DFT results

Formula  Space group  System  Theory  Result  experiment
LiAg2H3S3  Cm, #8  -  HSE  theoretical smallest direct gap 2.66 eV  -
AgScS2  R-3m, #166  -  HSE  theoretical smallest direct gap 2.94 eV  -
LuAlF6  P312, #149  -  HSE  theoretical smallest direct gap 10.04 eV  -
calcite-type scandium borate  R-3c, #167  -  HSE  theoretical smallest direct gap 6.34 eV  -
AgAuS  C2/m, #12  -  HSE  theoretical smallest direct gap 1.68 eV; theoretical energy gap including spin-orbit interaction 1.61 eV  -
KGaCr2O8  C2/m, #12  -  r²SCAN+rVV10  theoretical smallest direct gap 2.73 eV  -
Cs2PbCl2F2  I4/mmm  -  HSE  theoretical smallest direct gap 4.36 eV  -
Cs3BaHTe2  I4mm, #107  -  HSE  theoretical smallest direct gap 2.70 eV  -
NaTlS2  I4/mcm, #140  -  r²SCAN  theoretical smallest direct gap 1.60 eV  -
Na4CO4  I-42m  -  HSE  theoretical smallest direct gap 4.87 eV; density 2.67 g/cm^3; energy relative to competing phases 257 meV atom⁻¹  -
RbSbBr6  C2/c  -  HSE  theoretical smallest direct gap 2.04 eV  -
AlC2N3Te  Pmmn  -  r²SCAN+rVV10  theoretical smallest direct gap 1.91 eV  -
Bi2CdHfO6  R3, #146  -  HSE  theoretical smallest direct gap 4.52 eV; density 7.30 g/cm^3; energy relative to competing phases 81 meV atom⁻¹  -
PO2  R3  no spin  HSE  theoretical smallest direct gap 6.77 eV; density 2.06 g/cm^3  P2O4 (phase not stated): density 2.54 g/cm³ (molecular formula P4O8)
BaInPbH  P3m1  -  HSE  theoretical smallest direct gap 0.15 eV; density 6.94 g/cm^3; energy relative to competing phases 1 meV atom⁻¹  -
CaAgSb  Pnma, #62  -  HSE  theoretical smallest direct gap 0.84 eV  -
Ba2NF  R-3m, #166  -  HSE  theoretical smallest direct gap 1.91 eV  -
VReO6  C2, #5  -  HSE  theoretical smallest direct gap 2.99 eV  -
K3VO3S  P2_1/m, #11  -  HSE  theoretical smallest direct gap 4.40 eV  -
TlCdAsTe3  R3m, #160  -  HSE  theoretical smallest direct gap 0.94 eV  -
lithium aluminum chloride  P2/c, #13  -  r²SCAN+rVV10  theoretical smallest direct gap 5.46 eV  -
tetragonal silver(I) iodide  P4/nmm, #129  -  HSE  theoretical smallest direct gap 2.43 eV  AgI (P63mc): band gap 2.8 eV
CsI3Br3  P1  -  HSE  theoretical smallest direct gap 2.62 eV  -
NaLiO  P6_3/mmc, #194  -  HSE  theoretical smallest direct gap 4.69 eV  -
thallium metaborate  P2_1, #4  -  HSE  theoretical smallest direct gap 3.94 eV  -
ZrSeS2  Pm, #6  -  HSE  theoretical smallest direct gap 1.53 eV  -
ZnAlBO4  I-4, #82  -  HSE  theoretical smallest direct gap 6.32 eV; density 3.91 g/cm^3; energy relative to competing phases 45 meV atom⁻¹  -
HgF2  P42/mnm  -  HSE  theoretical smallest direct gap 2.91 eV  -
KAg2P  I4/mmm, #139  -  HSE  theoretical smallest direct gap 1.25 eV  -
CdGa2I2Br6  P-3, #147  -  HSE  theoretical smallest direct gap 2.14 eV  -
sodium stannite  P2_12_12_1, #19  -  HSE  theoretical smallest direct gap 3.23 eV  -
WZ indium(III) arsenide  -  -  HSE  theoretical smallest direct gap 0.47 eV  InAs (wurtzite, P63mc): band gap 0.44 eV (nanostructure, 300 K, polarized photocurrent spectroscopy)